Ni4GeSi3 (Pm) was studied in SevenNet-0 (machine-learned potential), where its cell volume per atom equals 13 Å3/atom.

HfZrN2 (R-3m) (-0.75% biaxial strain in the (0001) plane) was studied in PBEsol, where its cell volume per atom equals 11 Å3/atom.

Within PET-OMAD-S (machine-learned potential), ordered Zr0.5Ti0.5Cu (#38) (biaxial ε∥ = +0.8%, (100) plane) is found to have a cell volume per atom of 16 Å3/atom.

β-Cu2P2O7 (#12) (at 6 gigapascals) was studied in PBEsol, where its cell volume per atom equals 10 Å3/atom. In the lab, Cu2P2O7 (C2/m) at ambient pressure shows a volume of 10.91 Å³/atom (diffraction).

Within PBE, ordered W0.5Mo0.5Si2 (#12) (biaxial ε∥ = +0.75%, (001) plane) is found to have a cell volume per atom of 14 Å3/atom.

Li2ZnTiH8 (#2) (at 5 gigapascals) was studied in CHGNet 0.3.0 (machine-learned potential), where its cell volume per atom equals 7 Å3/atom.

ordered In0.5Ga0.5P (#156) was studied in r2SCAN, where its cell volume per atom equals 23 Å3/atom.

Within PET-OMAD-S (machine-learned potential), Ti3C2Ge (#194) (biaxial ε∥ = -2.4%, (0001) plane) is found to have a cell volume per atom of 12 Å3/atom.

ordered Ge0.25Si0.75 (#8) was studied in PBE, where its cell volume per atom equals 23 Å3/atom.

Within r2SCAN, RuMo2Si6 (#164) is found to have a cell volume per atom of 15 Å3/atom.

Within PBE+U, Gd3AlO6 (#36) is found to have a cell volume per atom of 14 Å3/atom.

FeF3 (#221) (biaxial ε∥ = +0.8%, (001) plane) was studied in LDA, where its cell volume per atom equals 14 Å3/atom. Experiment gives unstrained FeF3 (R-3c) a volume of 12.98 Å³/atom (diffraction).

MnFeNi2 (#119) (-1.5% [100] uniaxial strain) was studied in MEAM (force field) (remark: not the ground state), where its cell volume per atom equals 12 Å3/atom.

Within LDA, TiTaGe2Si2 (#22) (biaxial ε∥ = -1.6%, (001) plane) is found to have a cell volume per atom of 14 Å3/atom.

TiO2(B) (#12) (at 4 gigapascals) was studied in Buckingham (force field), where its cell volume per atom equals 12 Å3/atom. In the lab, TiO2 (P42/mnm) at ambient pressure shows a volume of 10.41 Å³/atom (diffraction).

CrTiN2 (#123) (-1% [001] uniaxial strain) was studied in PBE, where its cell volume per atom equals 9 Å3/atom.

SnSiO4 (F-43m) was studied in r2SCAN, where its cell volume per atom equals 22 Å3/atom.

Within PBE, TaNbP2 (Imm2) (-0.8% biaxial strain in the (001) plane) is found to have a cell volume per atom of 16 Å3/atom.

Within MACE-MPA-0 (machine-learned potential), MnZnSe2 (#8) is found to have a cell volume per atom of 25 Å3/atom.

GeSc2Se2Te2 (#44) (biaxial ε∥ = -2%, (001) plane) was studied in LDA, where its cell volume per atom equals 24 Å3/atom.

HfO2 (#12) was studied in r2SCAN, where its cell volume per atom equals 14 Å3/atom. In the lab, HfO2 (P21/c) shows a volume of 11.53 Å³/atom (diffraction).

wurtzite CdS was studied in PBE, where its cell volume per atom equals 26 Å3/atom. In experiments on CdS (P63mc), the volume is 25.12 Å³/atom (diffraction).

Pb3Si5 (Pmm2) (-1% biaxial strain in the (001) plane) was studied in r2SCAN, where its cell volume per atom equals 27 Å3/atom.

In2AlGaP3As (Amm2) was studied in LDA, where its cell volume per atom equals 23 Å3/atom.